## LaB3O6 (#15)
r2SCANh results
remark: without LO-TO splitting
ω_max(Γ): 1435 cm-1

## BaZn2O3 (#36)
r2SCANh results
remark: without LO-TO splitting
ω_max(Γ): 592 cm-1

## SnWO4 (#52)
r²SCAN results
remark: without LO-TO splitting
ω_max(Γ): 974 cm-1
experiment: highest zone-centre phonon = 778 cm⁻¹ (powder, micro-Raman spectroscopy)

## CaMg2F6 (P42/mnm)
r²SCAN results
remark: without LO-TO splitting
ω_max(Γ): 549 cm-1

## ordered Mg0.4Cd0.6Se (#119)
r²SCAN results
remark: without LO-TO splitting
ω_max(Γ): 316 cm-1

## YCu3Se3 (R-3)
HSE results
remark: without LO-TO splitting
ω_max(Γ): 201 cm-1

## Mg3WN4 (#31)
r²SCAN results
remark: without LO-TO splitting
ω_max(Γ): 917 cm-1

## Rb2Zn3O4 (#15)
r²SCAN results
remark: without LO-TO splitting
ω_max(Γ): 615 cm-1

## MgInGaO4 (#160)
r2SCANh results
remark: without LO-TO splitting
ω_max(Γ): 682 cm-1

## β-Sr2SiO4 (#14)
r²SCAN results
remark: without LO-TO splitting
ω_max(Γ): 969 cm-1

## RbHg2Br5 (#11)
r2SCAN+rVV10 results
remark: without LO-TO splitting
ω_max(Γ): 247 cm-1

## Ag4HgGe2S7 (#9)
r2SCANh results
remark: without LO-TO splitting
ω_max(Γ): 426 cm-1